First-principles data

In$_{3}$GaPAs$_{3}$ (Cm, #8), +2% equibiaxial strain in (001) / r2SCAN / lattice constant a 14.23 Å / lattice constant b 4.288 Å / lattice constant c 7.187 Å / density 5.167 g/cm³ / mean distance to the nearest neighbour 2.537 Å / shortest distance from P to its first shell of neighbours 2.406 Å
alpha-CF4 (C2/c), at 1.5 GPa / HSE06+D3 / lattice constant a 8.218 Å / lattice constant b 4.096 Å / lattice constant c 7.953 Å / density 2.492 g/cm³ / mean distance to the nearest neighbour 1.324 Å / shortest distance from C to its first shell of neighbours 1.324 Å; vs measured: CF4 (C2/c): a = 8.435, b = 4.32, c = 8.48 Å (diffraction, on the paper's own axes)
Sr2ZrPbO6 (C2/m) / HSE06 / lattice constant a 10.11 Å / lattice constant b 5.861 Å / lattice constant c 5.872 Å / density 6.676 g/cm³ / mean distance to the nearest neighbour 2.172 Å
BaAg$_{2}$SiO$_{3}$Se (Cmm2, #35), +2% equibiaxial strain in (100) / HSE06 / lattice constant a 7.826 Å / lattice constant b 9.549 Å / lattice constant c 8.020 Å / density 5.631 g/cm³ / mean distance to the nearest neighbour 2.040 Å / shortest distance from Ba to its first shell of neighbours 2.623 Å
Mg$_{2}$Zn$_{3}$Se$_{3}$Te$_{2}$ (R3m, #160), at 1 GPa / r2SCAN / lattice constant a 4.186 Å / lattice constant c 51.56 Å / density 4.692 g/cm³ / mean distance to the nearest neighbour 2.536 Å / mean distance from the Mg site to its 4 nearest neighbours 2.604 Å
Sc$_{2}$FeAlC (P4/mmm, #123), at 12 GPa / r2SCAN / lattice constant a 4.408 Å / lattice constant c 3.578 Å / density 4.414 g/cm³ / mean distance to the nearest neighbour 2.165 Å / shortest distance from Fe to its first shell of neighbours 1.789 Å / longest distance from Fe to its first shell of neighbours 1.789 Å
Co$_{4}$PdPt (Cm, #8), FM spin arrangement / r2SCAN / lattice constant a 8.554 Å / lattice constant b 2.630 Å / lattice constant c 7.281 Å / density 11.93 g/cm³ / mean distance to the nearest neighbour 2.509 Å / β of the conventional cell 114.1 °
HfTi3O8 (Immm), +0.8% uniaxial strain along [100] / HSE06 / lattice constant a 6.086 Å / lattice constant b 6.521 Å / lattice constant c 6.584 Å / density 5.720 g/cm³ / mean distance to the nearest neighbour 1.959 Å / shortest distance from O to its first shell of neighbours 1.934 Å
LaScO$_{2}$Se (Cmcm, #63) / HSE06 / lattice constant a 5.464 Å / lattice constant b 12.24 Å / lattice constant c 5.389 Å / density 5.433 g/cm³ / mean distance to the nearest neighbour 2.344 Å / shortest distance from La to its first shell of neighbours 2.400 Å
Gd$_{2}$Ni$_{2}$In (P4/mbm, #127) / PBEsol / lattice constant a 7.332 Å / lattice constant c 3.624 Å / density 9.319 g/cm³ / mean distance to the nearest neighbour 2.697 Å
PbMg$_{2}$Se$_{2}$Te (Immm, #71), +0.75% [001] uniaxial strain / HSE06 / lattice constant a 4.053 Å / lattice constant b 6.110 Å / lattice constant c 12.51 Å / density 5.804 g/cm³ / mean distance to the nearest neighbour 2.787 Å / shortest distance from Mg to its first shell of neighbours 2.662 Å
CuAg3Mo2Te8 (F222), +2% biaxial strain in the (010) plane / r2SCAN+rVV10 / lattice constant a 12.09 Å / lattice constant b 11.87 Å / lattice constant c 12.40 Å / density 5.975 g/cm³ / mean distance to the nearest neighbour 2.614 Å / shortest distance from Ag to its first shell of neighbours 2.741 Å
CaMgCo$_{2}$Si$_{2}$ (P$\bar{3}$m1, #164), at 3 GPa / r2SCAN / lattice constant a 4.003 Å / lattice constant c 6.738 Å / density 4.235 g/cm³ / mean distance to the nearest neighbour 2.467 Å / shortest distance from Mg to its first shell of neighbours 2.492 Å / longest distance from Mg to its first shell of neighbours 2.692 Å
high-temperature tetragonal La$_{2}$NiO$_{4}$ / r2SCAN / lattice constant a 3.885 Å / lattice constant c 12.49 Å / density 7.059 g/cm³ / mean distance to the nearest neighbour 2.130 Å / shortest distance from O to its first shell of neighbours 1.942 Å / longest distance from O to its first shell of neighbours 2.328 Å; vs measured: a = 3.869, c = 12.646 Å (diffraction); La2NiO4 (Fmmm): density = 7.02 g/cm³ (powder, 298 K, from literature cell parameters, X-ray density)
ScWMo$_{4}$ (C2/m, #12), -1% [001] uniaxial strain / r2SCAN / lattice constant a 10.20 Å / lattice constant b 3.183 Å / lattice constant c 6.318 Å / density 10.44 g/cm³ / mean distance to the nearest neighbour 2.711 Å / shortest distance from W to its first shell of neighbours 2.777 Å
C6H8N2 (P21/c), at 4.5 GPa / r2SCAN+D3(BJ) / lattice constant a 5.016 Å / lattice constant b 4.610 Å / lattice constant c 10.16 Å / density 1.592 g/cm³ / mean distance to the nearest neighbour 1.147 Å / shortest distance from N to its first shell of neighbours 1.327 Å
Mg2LaZnP3 (P63/mmc) / HSE06 / lattice constant a 4.135 Å / lattice constant c 21.42 Å / density 3.620 g/cm³ / mean distance to the nearest neighbour 2.574 Å
SiC (P3m1) / PBEsol / lattice constant a 3.079 Å / lattice constant c 12.59 Å / density 3.221 g/cm³ / mean distance to the nearest neighbour 1.885 Å / shortest distance from Si to its first shell of neighbours 1.884 Å / longest distance from Si to its first shell of neighbours 1.894 Å; vs measured: SiC (4-layer polytype, P63mc): density = 3.18 g/cm³ (ceramic, sintered, mixed 4H/6H, powder with 0.38 wt% O)
ordered HfSi$_{0.5}$Ge$_{0.5}$ (Fm$\bar{3}$m, #225), at 12 GPa / r2SCAN / lattice constant a 6.426 Å / density 11.46 g/cm³ / mean distance to the nearest neighbour 2.783 Å / mean distance from the Hf site to its 8 nearest neighbours 2.783 Å
MgZr$_{2}$Pt$_{9}$ (P4/mmm, #123), -1% equibiaxial strain in (110) / r2SCAN / lattice constant a 3.999 Å / lattice constant c 11.79 Å / density 17.28 g/cm³ / mean distance to the nearest neighbour 2.786 Å / shortest distance from Zr to its first shell of neighbours 2.778 Å / longest distance from Zr to its first shell of neighbours 2.856 Å
Ca$_{2}$W$_{2}$N$_{5}$ (C2/m, #12) / r2SCAN / lattice constant a 12.36 Å / lattice constant b 3.700 Å / lattice constant c 5.855 Å / density 6.524 g/cm³ / mean distance to the nearest neighbour 1.974 Å / β of the conventional cell 99.97 °
Ca3Fe2O5Br2 (I4/mmm), -3% biaxial strain in the (001) plane / r2SCAN+D3(BJ) / lattice constant a 3.740 Å / lattice constant c 25.86 Å / density 4.331 g/cm³ / mean distance to the nearest neighbour 2.221 Å / shortest distance from O to its first shell of neighbours 1.884 Å / longest distance from O to its first shell of neighbours 1.927 Å
MnFe5GeGa (Amm2) / PBEsol / lattice constant a 4.096 Å / lattice constant b 5.079 Å / lattice constant c 8.793 Å / density 8.652 g/cm³ / mean distance to the nearest neighbour 2.462 Å / shortest distance from Fe to its first shell of neighbours 2.431 Å
In$_{4}$HgTe$_{3}$ (P2/c, #13) / r2SCAN / lattice constant a 7.681 Å / lattice constant b 8.805 Å / lattice constant c 7.547 Å / density 7.181 g/cm³ / mean distance to the nearest neighbour 3.075 Å / β of the conventional cell 109.1 °
UGa$_{3}$ (Pm$\bar{3}$m, #221) / PBEsol / lattice constant a 4.199 Å / density 10.03 g/cm³ / mean distance to the nearest neighbour 2.969 Å; vs measured: a = 4.26 Å (AuCu3 type, given as U-U distance), density = 9.686 g/cm³ (Cu3Au type, X-ray density)
CdSnAsSb (Cc), +2% uniaxial strain along [001] / r2SCAN / lattice constant a 8.990 Å / lattice constant b 8.936 Å / lattice constant c 7.793 Å / density 5.581 g/cm³ / mean distance to the nearest neighbour 2.701 Å / shortest distance from As to its first shell of neighbours 2.655 Å
PtSn4-type IrSn$_{4}$, +1% [001] uniaxial strain / r2SCAN / lattice constant a 6.337 Å / lattice constant b 11.58 Å / lattice constant c 6.367 Å / density 9.485 g/cm³ / mean distance to the nearest neighbour 2.759 Å / shortest distance from Ir to its first shell of neighbours 2.759 Å
BaAuZn$_{2}$Ge (I4mm, #107) / r2SCAN / lattice constant a 4.443 Å / lattice constant c 11.13 Å / density 8.123 g/cm³ / mean distance to the nearest neighbour 2.781 Å
BaAu (Pnma, #62) / PBEsol / lattice constant a 8.288 Å / lattice constant b 4.898 Å / lattice constant c 6.348 Å / density 8.615 g/cm³ / mean distance to the nearest neighbour 3.195 Å; vs measured: a = 8.331, b = 4.931, c = 6.393 Å (diffraction, on the paper's own axes)
HfZrTiSe$_{6}$ (Cm, #8) / HSE06+D3 / lattice constant a 19.13 Å / lattice constant b 3.692 Å / lattice constant c 6.248 Å / density 5.957 g/cm³ / mean distance to the nearest neighbour 2.603 Å / β of the conventional cell 90.00 °
PbCd$_{3}$SeTe$_{3}$ (Pmm2, #25), +1% equibiaxial strain in (001) / HSE06 / lattice constant a 4.757 Å / lattice constant b 9.345 Å / lattice constant c 6.611 Å / density 5.685 g/cm³ / mean distance to the nearest neighbour 2.801 Å / shortest distance from Se to its first shell of neighbours 2.699 Å
Rh$_{4}$Zn$_{3}$Sn (I4/mmm, #139) / r2SCAN / lattice constant a 4.312 Å / lattice constant c 12.12 Å / density 10.71 g/cm³ / mean distance to the nearest neighbour 2.604 Å